Simulation summary

| Compound | Space group | Case | Theory | Remark | Result | experiment |
|---|---|---|---|---|---|---|
| WO3 | Pm-3m | +0.75% biaxial strain in the (110) plane | GW (G0W0 from PBE) | - | calculated bandgap energy 0.87 eV | unstrained WO3 (phase not stated): band gap = 2.6 eV (direct) |
| willemite-II Si3N4 | No. 220 | ε_biax = +1% in the (111) plane, all other strains zero | SevenNet-l3i5+D3(BJ) (machine-learned potential) | - | energy relative to the unstrained structure 3.887 meV atom⁻¹; half-trace of the in-plane stress tensor (compression negative) 6.370 GPa | - |
| tetragonal Ag3Ni3Sn2 | No. 99 | - | DFT (PBEsol) | - | calculated density 10.04 g/cm^3; average nearest-neighbor distance 2.646 angstrom; length of lattice vector a 4.015 angstrom; lattice constant c 7.560 angstrom; average distance from the Ni site to its first coordination shell 2.700 angstrom | - |
| orthorhombic ZnSiN2 | Pna21 | -0.5% biaxial strain in the (001) plane | PBE+D3(BJ)+U | - | calculated minimum direct band gap 4.356 eV | - |
| hexagonal AlB2N3 | No. 187 | - | r²SCAN+D3(BJ) | - | volume 10.9 Å³/atom | - |
| Pb6HgZnSe8 | P2/m | - | PBE0@PBE | - | calculated minimum direct band gap 1.891 eV | - |
| HfVC | P3m1 | - | DFT (r2SCAN) | - | DOS within ~0.2 eV of E_F 0.573 states/eV per atom; average band velocity magnitude at E_F 2.676 10⁵ m/s; spin polarization near the Fermi level -28.47 %; maximum site-projected spin moment 0.534 Bohr magnetons | - |
| MoGeSi | P4mm | - | DFT (PBEsol) | - | calculated density 7.745 g/cm^3; average nearest-neighbor distance 2.611 angstrom; length of lattice vector a 3.244 angstrom; lattice constant c 16.02 angstrom; ⟨d⟩ from the Mo site to its 10 NNs 2.652 angstrom | - |
| orthorhombic ZrMoIr2Si2 | No. 26 | - | DFT (PBE) | - | DOS within ~0.4 eV of E_F 0.507 states/eV per atom | - |
| Ni3In2Bi2 | C2/m | +4.5% biaxial strain in the (100) plane | DFT (r2SCAN) | - | DOS within ~0.2 eV of E_F 0.567 states/eV per atom; energy relative to the unstrained structure 24.04 meV atom⁻¹; half-trace of the in-plane stress tensor (compression negative) 3.829 GPa | - |
| NaCl | - | - | MS2 | - | harmonic mean of the directional hole effective masses 1.346 m₀ | - |
| TaS2 | - | 2D form, ε_biax = +2% in plane | DFT (PBE) | - | DOS within ~0.2 eV of E_F 0.573 states/eV per atom; energy relative to the unstrained structure 8.362 meV atom⁻¹; mean in-plane 2D stress (positive = tensile) 2.102 N/m | - |
| hexagonal MgY | No. 187 | - | DFT (r2SCAN) | - | polycrystalline transverse sound velocity 1.696 km/s; Debye temperature from elastic wave velocities 186.2 K | - |
| rhombohedral Hf2ZrN2 | No. 166 | (10-10) plane strained biaxially by +1.2% | DFT (PBE) | - | DOS within ~0.2 eV of E_F 0.383 states/eV per atom; energy relative to the unstrained structure 5.297 meV atom⁻¹; half-trace of the in-plane stress tensor (compression negative) 5.010 GPa | - |
| Sc2AgCuCl8 | P-4 | +3% biaxial strain in the (110) plane | SevenNet-l3i5 (machine-learned potential) | - | volume 31.1 Å³/atom | - |
| trigonal ordered W0.5Mo0.5STe | No. 156 | - | hybrid DFT (HSE06) | - | calculated bandgap energy 0.60 eV | - |
| orthorhombic PdNi5GeSi5 | No. 25 | - | DFT (PBE) | doubtful: it includes the strain energy of another functional's geometry | heat of formation -0.39 eV per atom | - |
| tetragonal ordered ZnS0.8Se0.2 | No. 119 | (001) plane strained biaxially by +2.4% | Stillinger-Weber (force field) | - | volume 20.8 Å³/atom | - |
| rhombohedral ordered Sc0.8Al0.2N | No. 166 | (0001) plane strained biaxially by +2% | DFT (PBE) | - | energy relative to the unstrained structure 12.47 meV atom⁻¹; half-trace of the in-plane stress tensor (compression negative) 9.092 GPa | - |
| rhombohedral Ru3VO6 | No. 146 | - | rev-vdW-DF2 | doubtful | volume 10.2 Å³/atom | - |
| Al2Se3 | R-3c | on the lattice of Al2S3 | DFT (PBEsol) | - | harmonic mean of the directional hole effective masses 0.445 m₀ | - |
| rock-salt CsCl | No. 225 | - | PET-OMAD-S (machine-learned potential) | - | volume 40.9 Å³/atom | volume = 43.24 Å³/atom (diffraction) |
| monoclinic Sc2ZnSiO6 | No. 14 | shear strain of +1.5% between the [100] and [010] directions | rigid-ion Morse (force field) | - | energy relative to the unstrained structure 0.680 meV atom⁻¹; shearing stress (τ) 1.455 GPa | - |
| KNaTa2S6 | P4/mmm | - | DFT (PBEsol) | - | heat of formation -0.97 eV per atom | - |
| trigonal ordered AlSe0.75S0.25 | No. 156 | - | PBE+D3(BJ) | - | calculated minimum direct band gap 2.209 eV | - |
| monoclinic Co3NiCu4 | No. 5 | (100) plane strained biaxially by +0.5% | EAM (force field) | - | volume 11.5 Å³/atom | - |
| orthorhombic ThReB4 | No. 65 | (001) plane strained biaxially by -1% | DFT (PBEsol) | - | volume 10.8 Å³/atom | - |
| tetragonal rutile SnO2 | - | - | PET-OMAD-S (machine-learned potential) | - | C44 87.45 GPa; polycrystalline Poisson's ratio ν (Hill average) 0.348; longitudinal sound velocity v_l (polycrystalline) 6.211 km/s; polycrystalline transverse sound velocity 2.995 km/s; Debye temperature from elastic wave velocities 435.7 K | C44 = 103.1 GPa (cassiterite (rutile structure), 298 K), Poisson's ratio = 0.29 (single crystal, Voigt-Reuss-Hill average of ultrasonic elastic constants), longitudinal speed of sound = 6.91 km/s (polycrystal, ultrasonic), transverse speed of sound = 3.4 km/s (cassiterite), Debye temperature = 563 K (rutile) |
| Ga2TeSe | R3m | -1.5% biaxial strain in the (0001) plane | r²SCAN+rVV10 | - | energy relative to the unstrained structure 4.197 meV atom⁻¹; half-trace of the in-plane stress tensor (compression negative) -1.681 GPa | - |
| Ga3AlAs4 | P3m1 | at 3 GPa | HSEsol | - | calculated bandgap energy 1.40 eV | Ga0.75Al0.25As (alloy, F-43m): band gap = 1.81 eV (film, 300 K, direct, reflectivity) |
| antiperovskite La3AlC | - | at the lattice parameters of La3InC | LAK | - | calculated bandgap energy 0.00 eV | - |
| rhombohedral RbBe2BO3F2 | No. 155 | (0001) plane strained biaxially by -1.2% | DFT (PBEsol) | - | harmonic mean of the directional hole effective masses 2.066 m₀; energy relative to the unstrained structure 3.071 meV atom⁻¹; half-trace of the in-plane stress tensor (compression negative) -3.083 GPa | - |